LaB6 [Pm-3m], at 2.5 GPa by r²SCAN+D3(BJ) → average volume per atom 10.0 A^3/atom; vs expt.: LaB6 (Pm-3m) at ambient pressure: volume 10.26 Å³/atom (diffraction)